Calculated properties

| Crystal | Space group | measured | Method | Result |
|---|---|---|---|---|
| Rb2CuVS4 | Fddd | a = 5.448, b = 13.31, c = 23.431 Å (293 K, diffraction, on the paper's own axes) | HSEsol | lattice constant a 5.389 Å; lattice constant b 13.279 Å; lattice constant c 23.228 Å |
| vacancy-ordered double perovskite Cs2TeBr6 | - | a = 10.888 Å (diffraction) | r²SCAN-L | lattice constant a 11.015 Å |
| B2 TiCo | - | a = 2.986 Å (CsCl type) | r²SCAN+D4 | lattice constant a 2.981 Å |
| FeB-type LaSi | Pnma | a = 8.392, b = 3.999, c = 6.062 Å (X-ray diffraction, on the paper's own axes) | vdW-DF2 | lattice constant a 8.654 Å; lattice constant b 4.110 Å; lattice constant c 6.208 Å |
| alpha-Co2SiO4 | - | a = 10.286, b = 5.987, c = 4.779 Å (2 K, diffraction, on the paper's own axes) | r²SCAN+D4 | lattice constant a 10.192 Å; lattice constant b 5.960 Å; lattice constant c 4.778 Å |
| LiCrGe2O6 pyroxene | - | a = 9.792, b = 8.715, c = 5.335 Å (monoclinic pyroxene, low-temperature, 2 K, neutron powder diffraction, on the paper's own axes) | vdW-DF3-opt2 | lattice constant a 9.605 Å; lattice constant b 8.717 Å; lattice constant c 5.335 Å; cell angle β 103.08 degrees |
| C15 LuRh2 | - | a = 7.412 Å (C15 Cu2Mg type) | MS2 | lattice constant a 7.389 Å |
| hashemite (BaCrO4) | - | a = 9.117, b = 5.526, c = 7.335 Å (powder X-ray diffraction at ambient conditions, on the paper's own axes) | DFT-PBE | lattice constant a 9.130 Å; lattice constant b 5.679 Å; lattice constant c 7.419 Å |
| AlH3 | R-3c | a = 4.449, c = 11.804 Å (powder) | r²SCAN+D3 | lattice constant a 4.379 Å; lattice constant c 11.719 Å |
| skutterudite CoAs3 | - | a = 8.195 Å (diffraction) | revPBE | lattice constant a 8.307 Å |
| CuCd(SeO3)2 | P21/c | - | DFT-r2SCAN | lattice constant a 7.493 Å; lattice constant b 10.506 Å; lattice constant c 7.286 Å; cell angle β 93.81 degrees |
| A15 Zr3Au | - | a = 5.482 Å (A15) | PBE+D3 | lattice constant a 5.451 Å |
| LiBO2 | P21/c | a = 5.853, b = 4.346 Å (monoclinic, infinite BO2 chains, single crystal, P2_1/c setting, single-crystal XRD, on the paper's own axes) | DFT-r2SCAN | lattice constant a 5.827 Å; lattice constant b 4.357 Å; lattice constant c 6.413 Å; cell angle β 114.89 degrees |
| Ba8Sn4S15 | Pca21 | - | PBE+D3 | lattice constant a 28.593 Å; lattice constant b 8.457 Å; lattice constant c 25.321 Å |
| La5Si3 | I4/mcm | a = 7.953, c = 14.04 Å (Cr5B3 type) | PBE0 | lattice constant a 8.021 Å; lattice constant c 13.936 Å |
| SrGa2S4 | Fddd | a = 12.222, b = 20.501, c = 20.843 Å (orthorhombic layered, single crystal, 293 K, Fddd setting, single-crystal XRD, on the paper's own axes) | DFT-PBEsol | lattice constant a 12.147 Å; lattice constant b 20.381 Å; lattice constant c 20.757 Å |
| CePt | Cmcm | a = 3.884, b = 10.845, c = 4.516 Å (diffraction, on the paper's own axes) | HSE06+D3 | lattice constant a 3.831 Å; lattice constant b 10.720 Å; lattice constant c 4.507 Å |
| ZrGeTe4 | Cmc21 | a = 3.986, b = 15.95, c = 11.021 Å (orthorhombic layered, single crystal XRD, on the paper's own axes) | HSEsol | lattice constant a 3.967 Å; lattice constant b 16.170 Å; lattice constant c 10.923 Å |
| clathrate-I Ba4Au3Ge20 | - | a = 10.797 Å (clathrate type I, 298 K) | DFT-HSE06 | lattice constant a 10.849 Å |
| ZrSe3 | P21/m | a = 5.411, b = 3.749, c = 9.44 Å (on the paper's own axes) | DFT-PBE | lattice constant a 5.484 Å; lattice constant b 3.780 Å; lattice constant c 10.306 Å; cell angle β 96.09 degrees |
| β-Ag2Te | P21/c | a = 8.162, b = 4.467, c = 8.973 Å (monoclinic beta phase, P21/c setting, on the paper's own axes) | DFT-PBEsol | lattice constant a 7.843 Å; lattice constant b 4.401 Å; lattice constant c 8.998 Å; cell angle β 122.53 degrees |
| delafossite CoPdO2 | - | a = 2.831, c = 17.746 Å (delafossite 3R, hexagonal setting, powder X-ray diffraction) | DFT-PBEsol | lattice constant a 2.815 Å; lattice constant c 17.620 Å |
| GdCd4O(BO3)3 | Cm | - | r²SCANh | lattice constant a 7.917 Å; lattice constant b 15.676 Å; lattice constant c 3.523 Å; cell angle β 100.15 degrees |
| LaAgSb2 | P4/nmm | a = 4.394, c = 10.868 Å (tetragonal layered, single crystal, 240 K, single-crystal X-ray diffraction) | rev-vdW-DF2 | lattice constant a 4.419 Å; lattice constant c 10.783 Å |